Computed values

According to optB88-vdW, the (010) surface of In1 N3 Sc1 Y1 (#44) (7.0 Å thick layer) has a calculated band gap of 1.22 eV. According to revPBE+D3(BJ), an aluminum-for-germanium substitution (Al_Ge) (site 1 of 2) in Ge1 N4 Si1 Sn1 (#6) (1 in every 4 substituted) (remark: doubtful: the moment doesn't fit the electron count, so bands are partly filled on this k-mesh) has a net spin moment of the cell of 0.702 μB and a largest spin moment on one atom of 0.330 μB. At the PET-MAD-S 1.6 (machine-learned potential) level, Ga1 In2 S3 Se1 (#156) (remark: doubtful: it includes the strain energy of another functional's geometry) shows a formation energy of -0.65 eV per atom. According to PBE+D3(BJ), niobium(IV) selenide (#194) has a volume of 20.5 Å³ per atom. As measured, NbSe2 (P-6m2) has a volume of 22.24 Å³/atom (diffraction). According to DFT-PBEsol, a neutral Nb vacancy in Nb2CN (P-3m1) (36-atom cell) has a mean outward shift of the defect site's first shell of neighbours of 0.079 Å and a largest shift of a host atom of 0.118 Å. At the DFT (r2SCAN) level, the (100) surface of Ge1 Pt2 Si1 (#31) (3.6 Å thick layer) shows a work function of 5.01 eV. According to DFT-PBEsol, the (100) surface of ThRh2Si2 (I4/mmm) (6.1 Å film) has a work function of 4.13 eV. At the DFT-PBE level, the (001) surface of eta-AuSn4 (#68) (10.0 Å thick layer) shows a mean distance to the nearest neighbour of 2.824 Å, a distance between the film's outermost nuclei of 8.921 Å and a shortest distance between two atoms of 2.766 Å. According to DFT-PBEsol, the (11-20) surface of Hg2 S4 Se1 Zn3 (#160) (5.9 Å thick layer) has an ionization energy of 5.92 eV. At the DFT-PBEsol level, Mg1 S3 Zn2 (#156) shows a lattice constant a of 3.848 Å and a lattice constant c of 18.98 Å. According to DFT-PBEsol, B20 nickel monosilicide (#198) has a lattice constant a of 4.468 Å, a density of 6.462 g/cm³, a mean distance to the nearest neighbour of 2.342 Å and a shortest distance between two atoms of 2.342 Å. Measurements on NiSi (orthorhombic, Pnma) find a density of 5.92 g/cm³ (theoretical density). At the DFT-PBE level, Suzuki-type Na6CdCl8 shows a lattice constant a of 11.37 Å. According to HSE06@PBE, a selenium-for-tellurium substitution (Se_Te) (next to 4 Zn) in Mg1 Te3 Zn2 (#156) (1 in every 12 substituted) has a calculated widest gap near the Fermi level of 2.074 eV and a calculated gap between filled and empty levels of 2.074 eV. At the r²SCAN+rVV10 level, the (001) surface of bcc Fe (Im-3m) (15.6 Å film) shows a density of states within about 0.2 eV of the Fermi level of 0.649 states/eV per atom, a spin polarisation near the Fermi level of -62.60 % and a largest spin moment on one atom of 3.165 μB. At the PET-OMat-S (machine-learned potential) level, a neutral zinc vacancy defect (Vac_Zn) in Ni2 Si1 Zn3 (#227) (24-atom cell, chemical potentials of the pure elements) shows a formation energy of 1.13 eV. At the EAM (force field) level, PdNiAg2 (Pmmm) shows a lowest optical phonon at the zone centre (negative if imaginary) of 77.56 cm⁻¹. At the HSE06@PBE level, the (100) surface of tetragonal zirconium oxide (9.0 Å thick layer) shows an electron affinity of 1.37 eV. Measurements on ZrO2 (phase not stated) find an electron affinity of 2.4 eV. According to DFT-PBEsol, Co substituting for Cu in Pt3CuAl4 (R3) (1 in 4) has a lattice constant a of 6.827 Å, a lattice constant c of 8.372 Å, a mean distance from the doped site to its 7 nearest neighbours of 2.502 Å and a change in volume per atom of -0.711 %. At the DFT-PBE level, the (100) surface of As1 Ga2 P1 (#31) (5.9 Å thick layer) shows an electron affinity of 4.76 eV. According to DFT-PBE, a cadmium-for-aluminum substitution (Cd_Al) in Al1 Ga1 In1 N3 (#156) (1 in every 4 substituted) has a lattice constant a of 3.336 Å, a lattice constant c of 8.217 Å, a mean distance from the doped site to its 4 nearest neighbours of 2.232 Å and a change in volume per atom of 3.475 %. According to DFT-PBEsol, a neutral nitrogen vacancy defect (Vac_N) (next to 6 W) in Mo2 N5 Ta1 W2 (#187) (40-atom cell, chemical potentials of the pure elements) (remark: doubtful: it includes the strain energy of another functional's geometry) has a formation energy of 0.69 eV. According to DFT (LDA), Ge1 O4 Ti1 (#88) has a calculated band gap of 2.62 eV. According to DFT-PBE, Os1 Ru1 Ti2 (#225) has a density of states within about 0.4 eV of the Fermi level of 0.263 states/eV per atom. At the PBE+D3 level, a neutral magnesium vacancy defect (Vac_Mg) (site 2 of 3) in Mg3 O7 Zn4 (#160) (42-site supercell) (remark: doubtful: the moment doesn't fit the electron count, so bands are partly filled on this k-mesh) shows a net spin moment of the cell of 1.855 μB and a largest spin moment on one atom of 0.468 μB. According to hybrid DFT (HSE06), the (110) surface of HgTe (F-43m) (11.7 Å film) has an ionization energy of 5.35 eV. In experiments on HgTe (F-43m), the ionisation energy is 5.5 eV (photoelectric threshold). At the DFT-PBE level, a neutral nitrogen vacancy defect (Vac_N) (next to 6 Sc) in In1 N4 Sc3 (#221) (32-atom cell, chemical potentials of the pure elements) (remark: doubtful: it includes the strain energy of another functional's geometry) shows a formation energy of 3.99 eV. At the PBE+D3(BJ) level, a sheet of Sb2STe2 (R3m) (1 layer) shows a cleavage energy of 0.48 J/m². According to WC, a neutral rhodium-on-molybdenum antisite defect (Rh_Mo) in Mo1 Rh1 (#166) (biaxial ε∥ = -1% in (0001) ({111} in cubic indices), 32 atoms/cell, Mo-rich chemical potentials) (remark: doubtful: it includes the strain energy of another functional's geometry) has a formation energy of -0.47 eV. According to rVV10, HfTiSe4 (P-3m1) has a density of states within about 0.4 eV of the Fermi level of 0.239 states/eV per atom. At the DFT-PBEsol level, Na1 Sb1 Te2 (#166) shows a lattice constant a of 4.357 Å and a lattice constant c of 22.53 Å. According to optB86b-vdW, the (11-20) surface of Cd1 Sn1 Te2 (#166) (8.9 Å thick layer) has an electron affinity of 4.42 eV. According to PW91, the (100) surface of beta-MnO2 (P42/mnm) (11.1 Å film) (remark: not the ground state) has a surface energy of 1.03 J/m².